DFT results

[PBE] Ba2PbSn3O9 (space group P4/mmm), +1% uniaxial strain along [100]: electron band mass = 0.18 mₑ
[PW91] CaCd2ZnO4 (space group Amm2): calculated band gap = 0.61 eV
[PBE] RbTl2Bi (space group Fm-3m), biaxial ε_∥ = +0.8%, (001) plane: atomic volume = 35.8 A^3/atom
[PBEsol] Ga2O3 (space group R3m), cell parameters taken from Al2O3: low-frequency dielectric constant = 21.3; vs expt.: unstrained Ga2O3 (C2/m): static permittivity = 10 (approximate)
[PBE] Mn5Rh6CoC3 (space group Pmma): largest local magnetic moment (spin contribution) = 3.750 μ_B
[PBE] CdZnO2 (space group P-4m2), +0.75% uniaxial strain along [100]: atomic volume = 14.4 A^3/atom
[PBEsol] Sr2PbO4 (space group Pbam), -1.5% strain applied along the [100] axis: length of lattice vector a = 6.058 Å, cell parameter along the b axis = 10.17 Å, unit cell dimension c = 3.513 Å, ρ_calc = 6.853 g/cc, average distance from each atom to its closest neighbor = 2.275 Å, shortest center-to-vertex distance in the Pb coordination polyhedron = 2.129 Å; vs expt.: Sr2PbO4 (orthorhombic Pbam): a = 6.159, b = 10.078, c = 3.502 Å (single crystal, single-crystal X-ray diffraction, on the paper's own axes)
[rev-vdW-DF2] ordered Ge0.75Si0.25 (space group P-4m2) (remark: without LO-TO splitting): maximum zone-center phonon frequency (no LO-TO splitting) = 382 cm^-1
[GLLB-SC] HfSiC2 (space group Cm), under +1.2% shear between [001] and [010]: orientationally averaged effective hole mass (harmonic average) = 1.478 mₑ
[LDA] NaTaSeS (space group P-6m2): atomic volume = 18.1 A^3/atom
[rev-vdW-DF2] SnC3 (space group P-4m2): formation energy per atom = 1.55 eV/atom
[r2SCAN] LiCrO2 (space group C2/m): atomic volume = 8.7 A^3/atom; vs expt.: LiCrO2 (R-3m): volume = 8.76 Å³/atom (diffraction)